Simulation summary

Calculations on Cu2HgPbTe4 (I-42m) with AM05 yield a DOS near EF (about ±0.2 eV) of 0.300 states/eV per atom.
With DFT-HSE06, we obtain for Mg5S2Se3 (I-4m2) a calculated Eg (direct) of 3.703 eV.
Calculations on luzonite AlGa3As4 (P-43m) with PET-OMAD-S (machine-learned potential) yield an average volume per atom of 23 Å³/atom.
With DFT (LDA), we obtain for TlSe-type TlInTe2 an average volume per atom of 30 Å³/atom. Measurements on it find a volume of 32.38 Å³/atom (diffraction).
Calculations on a 2D slab of ZrSnSe4 (lattice fixed to that of TiSnSe4) with DFT-PBE yield a DOS near EF (about ±0.2 eV) of 0.181 states/eV per atom.
With PBE+D3, we obtain for InGaSb2 (P3m1) (+1% uniaxial strain along [11-20]) an average volume per atom of 33 Å³/atom.
With DFT-r2SCAN, we obtain for a sheet of InS (-0.5% biaxial strain in its plane) an EA of 3.6 eV.
With PBE0, we obtain for ordered Hg0.5Zn0.5Se (P3m1) a calculated Eg (direct) of 1.456 eV.
Calculations on SrRuO3 (I4/mcm) (biaxially strained by +1.5% in the (110) plane) with SCAN yield a calculated E_gap of 0.0 eV. When unstrained SrRuO3 (Pnma) is measured, the band gap is 0 eV (a metal, no gap).
Calculations on SrBiO2I (Cmcm) (-0.5% uniaxial strain along [100]) with DFT-PBEsol yield an orientationally averaged effective hole mass (harmonic average) of 1.652 m₀, a strain-induced change in total energy of 0.149 meV per atom and a uniaxial tensile stress (negative in compression) of -0.460 GPa.
With DFT-PBEsol, we obtain for rock salt HfC (Fm-3m) (biaxially strained by -0.5% in the (001) plane) an average volume per atom of 12 Å³/atom.
Calculations on calcite-type FeBO3 (ferromagnetically ordered) with DFT (LDA) yield a calculated E_gap of 0.0 eV.